Calculated properties

TiSe (Pnma), -1.2% biaxial strain in the (001) plane
functional: GAM
spectral reflectance at 589 nm: 46.91 %
refractive index n (λ = 589 nm): 2.914
k (589 nm): 2.576
refractive index n (λ = 193 nm): 1.471
k (193 nm): 2.344

NbO (Pm-3m)
functional: DFT-LDA
volume per atom: 11.9 Å^3/atom
measured: volume = 12.44 Å³/atom (diffraction)

C10H14O4Pt (P-1, no. 2), -1.6% biaxial strain in the (001) plane
functional: r2SCAN+rVV10
energy difference ΔE with respect to the unstrained lattice: 0.459 meV per atom
mean biaxial stress (tension positive): -0.569 GPa

Mo3Al4 (I4/mmm, no. 139), on the lattice of Fe3Al4
functional: hybrid DFT (HSE06)
electronic DOS in a window of about ±0.2 eV centered on the Fermi energy: 0.379 states/eV per atom

NbMo3Se6Te2 (P3m1, no. 156), at 6 GPa
functional: DFT (r2SCAN)
electronic DOS in a window of about ±0.4 eV centered on the Fermi energy: 0.280 states/eV per atom

bismuthyl fluoride (P3m1, no. 156)
functional: HSE06+D3
remark: doubtful: it relaxed to a cell whose proportions differ from the given one's by over 8%
volume per atom: 17.6 Å^3/atom
measured: BiOF (P4/nmm): volume = 14.66 Å³/atom (diffraction)

Mn2Rh3Ge (P-3m1, no. 164)
functional: rVV10
lowest optical phonon frequency at Γ (imaginary shown as negative): 138.8 1/cm

Pd2AgSn (P4/mmm), on the lattice of Pd2CuSn
functional: DFT (r2SCAN)
second-order elastic constant C13: 201.2 GPa
second-order elastic constant C33: 269.3 GPa
second-order elastic constant C44: 86.28 GPa
Poisson's ratio (Voigt–Reuss–Hill average): 0.373
longitudinal sound velocity vl (polycrystalline): 5.069 km/s
transverse elastic wave velocity in the polycrystal: 2.278 km/s

β-oxygen
functional: r2SCAN+D3(BJ)
a-axis lattice constant: 3.319 Å
density: 1.531 g/cm³
measured: a = 3.307, c = 11.256 Å (β), density = 1.495 g/cm³ (β, crystallographic)

FrKNaSb (P-3m1, no. 164)
functional: TASK
directional harmonic mean hole mass ⟨1/mh*⟩⁻¹: 1.218 m₀

HfZrSi2 (P4/mmm, no. 123)
functional: SCAN
computed energy band gap: 0.00 eV

CaNiGe2 (Cmcm)
functional: DFT (PBEsol)
formation enthalpy: -0.60 eV/atom

YSc2Te3 (P-3m1)
functional: LAK
remark: doubtful: it includes the strain energy of another functional's geometry
formation enthalpy: -1.11 eV/atom

In8AlGaP6Sb4 (C2, no. 5)
functional: hybrid DFT (HSE06)
computed lowest direct bandgap: 0.565 eV

CdZn4S2Se3 (Imm2, no. 44)
functional: DFT (r2SCAN)
formation enthalpy: -0.87 eV/atom

YMnRuGe2 (I-4m2, no. 119)
functional: DFT (r2SCAN)
electronic DOS in a window of about ±0.2 eV centered on the Fermi energy: 0.323 states/eV per atom
electron spin polarization in an energy window around EF: 16.15 %
largest local magnetic moment (spin contribution): 3.254 μB

CaPt2AlSi (P4/nmm, no. 129)
functional: DFT (PBEsol)
electronic DOS in a window of about ±0.2 eV centered on the Fermi energy: 0.568 states/eV per atom
G_VRH: 18.83 GPa
second-order elastic constant C11: 155.6 GPa
second-order elastic constant C12: 91.79 GPa
second-order elastic constant C13: 119.1 GPa
second-order elastic constant C33: 203.4 GPa

Ir5Al (P4/mmm)
functional: hybrid DFT (HSE06)
formation enthalpy: 0.04 eV/atom

Cu7Ag2 (P-31m, no. 162), +4.5% shear strain between [0001] and [1-100]
functional: WC
electronic DOS in a window of about ±0.2 eV centered on the Fermi energy: 0.264 states/eV per atom

NaSrSbCl6 (P312, no. 149)
functional: BLYP
remark: without LO-TO splitting
highest-frequency Γ mode without LO–TO splitting: 226 1/cm

Ga4S4SeTe (C2/m)
functional: DFT (PBEsol)
electronic DOS in a window of about ±0.2 eV centered on the Fermi energy: 0.425 states/eV per atom

Sb3N5 (C2/c, no. 15)
functional: revPBE0
computed energy band gap: 1.84 eV

SrCu4Ge3 (P4/mmm, no. 123)
functional: MACE-MPA-0 (machine-learned potential)
formation enthalpy: -0.18 eV/atom

Ruddlesden-Popper Ba2SnO4 (I4/mmm)
functional: DFT (PBEsol)
compression modulus: 110 GPa

orthorhombic ZnSiN2 (Pna21)
functional: DFT (PBEsol)
directional harmonic mean hole mass ⟨1/mh*⟩⁻¹: 1.185 m₀

antiperovskite Ba3SnO (Pm-3m), -3% uniaxial strain along [001]
functional: WC
remark: without LO-TO splitting
highest-frequency Γ mode without LO–TO splitting: 237 1/cm

CoPd2 (Immm, no. 71), +0.75% biaxial strain in the (001) plane
functional: DFT (PBEsol)
volume per atom: 13.5 Å^3/atom

InSbF6 (C2/m, no. 12), +1.5% uniaxial strain along [100]
functional: DFT-LDA
directional harmonic mean hole mass ⟨1/mh*⟩⁻¹: 1.018 m₀

HfTi2Ta2N5 (R-3m), on the lattice of HfTi2Mo2N5
functional: DFT (r2SCAN)
mean nearest-neighbour (NN) spacing: 2.159 Å
mean bond length between the Ta site and its 6 nearest neighbours: 2.185 Å

MnCo2Ni9 (P4/mmm, no. 123)
functional: DFT (PBEsol)
second-order elastic constant C13: 176.2 GPa
second-order elastic constant C33: 312.5 GPa
second-order elastic constant C44: 148.8 GPa
largest local magnetic moment (spin contribution): 3.185 μB
Poisson's ratio (Voigt–Reuss–Hill average): 0.288
longitudinal sound velocity vl (polycrystalline): 6.315 km/s

Mg2Sc2O5 (P63/mmc, no. 194), -3% uniaxial strain along [1-100]
functional: DFT (PBEsol)
energy difference ΔE with respect to the unstrained lattice: 4.813 meV per atom
uniaxial stress (tension positive): -4.041 GPa

gallium monosulfide (P63/mmc, no. 194), started as NiAs type
functional: DFT (r2SCAN)
formation enthalpy: -0.43 eV/atom
measured: GaS (hexagonal, P63/mmc): formation enthalpy = -209.2 kJ/mol (298 K)